First-principles data

With r2SCAN, we obtain for YPd7As2 in No. 139 a bandwidth of hyperbolic dispersion of 0.00 eV, a C* value in CIELAB colour space of 5, a lightness in CIE L*a*b* colour space of 79, a red–green coordinate a* of 0.00, a CIE b* of 5 and a minimum plasma energy over polarizations of 3.47 eV. Calculations on Rh3Te4 in C2/m with r2SCAN+rVV10 yield a volumetric elastic modulus of 112 GPa, a modulus of elasticity in shear of 45 GPa and a Young's modulus of 120 GPa. Calculations on YbPd3S4 in No. 223 with HSE06 yield a calculated band gap Eg of 0.00 eV. Calculations on Be(OH)F in No. 33 with r2SCAN yield a volume per atom of 8.2 Å3/atom. Calculations on Mg2PbP2 in No. 164 with r2SCAN+rVV10 (remark: without LO-TO splitting) yield an ω_max(Γ) of 321 1/cm. Calculations on GdMn2H6 in No. 216 with r2SCAN yield a highest Γ-point phonon frequency without LO–TO splitting of 1740 1/cm, a frequency of the lowest-lying optical mode of 109 1/cm and a ν(H) for oscillation in unison with its own images of 1149 1/cm. Calculations on PtP2 in No. 15 with r2SCAN yield a net spin moment of 0.00 μB/atom. Calculations on CdIn2 in No. 139 (wavelength: 4000, thickness: 10) with r2SCAN, for the best-conducting or the mean polarisation yield an Epl of the lowest plasmon mode (best-conducting or average polarization) of 10.27 eV. Calculations on NaCdBi in Pnma with r2SCAN+rVV10 yield an E_f of -0.32 eV per atom. Calculations on Li2HgSBr2 in Cmc21 with r2SCAN+rVV10 yield a largest squared coupling factor of the longitudinal thickness mode of 3.9 %, a d33,max of 9.1 pC/N, a maximum longitudinal piezoelectric stress coefficient of 0.38 C/m2, a maximum effective transverse piezoelectric coefficient e31,f of 0.20 C/m2, a g33,max of 109.5 mV m/N and a (e31,f²/ε)_max of 0.7 GPa. Calculations on Zn2W3O8 in No. 186 (temperature: 300) with Boltzmann equation in PET-MAD, on a structure that the potential relaxed and DFT didn't yield a proportion of lattice thermal conductivity due to interband phonon tunnelling at 300 K (Boltzmann transport, machine-learned interatomic potential) of 2 %, a proportion of heat-carrying phonon scattering due to 4-phonon interactions at 300 K (Peierls-Boltzmann equation, machine-learning force field) of 4 % and a phonon MFP at 50% of cumulative κL at 300 K from the Boltzmann transport equation with an MLIP of 72.0 nm. Calculations on BaNi2Ge in No. 194 with r2SCAN yield a mass density of 6.63 g/cm^3, a signed distance to the hull of all other phases (positive above) of 38 meV per atom, a cohesive energy of 4.18 eV per atom and a D(EF) of 0.71 per eV per atom. With vdW-DF-cx, we obtain for TaWTe4 in No. 6 a net spin moment of 0.00 μB/atom. Calculations on PbAlF5 in No. 11 with HSE06 yield a calculated band gap Eg of 6.98 eV. Calculations on KSnP in No. 186 with r2SCAN, static, by perturbation theory yield a maximum co-polarised NLO coefficient d in the static limit of 20.40 pm/V and a powder-averaged static SHG coefficient of 12.19 pm/V. Calculations on Rb2InCrBr6 in No. 2 with r2SCAN yield an electron density-of-states effective mass of 5.00 mₑ, a lightest principal electron mass of 1.79 mₑ, a heaviest principal electron mass of 18.37 mₑ, an interband spacing to the next-higher band at the electron band edge of 0.08 eV, a valence-band DOS effective mass of 0.99 mₑ and a minimum eigenvalue of the hole effective-mass tensor of 0.48 mₑ. With HSE06, we obtain for BaS2O3 in No. 62 a high-frequency dielectric constant of 3.14, a min. optical phonon freq. (Γ point) of -5 1/cm and a highest zone-centre vibrational frequency including the LO shift of 1194 1/cm. Calculations on Nb2BS2 in R-3m with r2SCAN+D3 yield a volume per atom of 15.9 Å3/atom. With phonons alone in PBEsol, at 300 K, we obtain for ThBe2H2 in No. 164 an electron λ_mfp(300 K) of 32.6 nm. With r2SCAN+rVV10, we obtain for AlTaO4 in No. 12 a frequency of the lowest-lying optical mode of 97 1/cm, a highest zone-centre vibrational frequency including the LO shift of 1060 1/cm, a total width Δω of the hyperbolic spectral ranges of 597 1/cm and a lowest polar phonon frequency of 207 1/cm. Calculations on Cs2CdP2O7 in No. 15 with r2SCAN yield a volume per atom of 15.7 Å3/atom. With r2SCAN, we obtain for zircon-type LuPO4 in I41/amd a volume per atom of 11.5 Å3/atom. In the lab, LuPO4 (I41/amd) shows a volume of 11.40 Å³/atom (diffraction). Calculations on AcPt4Bi in No. 216 with r2SCAN+rVV10 yield a signed distance to the hull of all other phases (positive above) of 116 meV per atom and a D(EF) of 0.33 per eV per atom. Calculations on LiBaBiTe in P4/nmm with r2SCAN+rVV10, from the optical spectrum yield a Drude plasma energy ħω_p of 4.44 eV.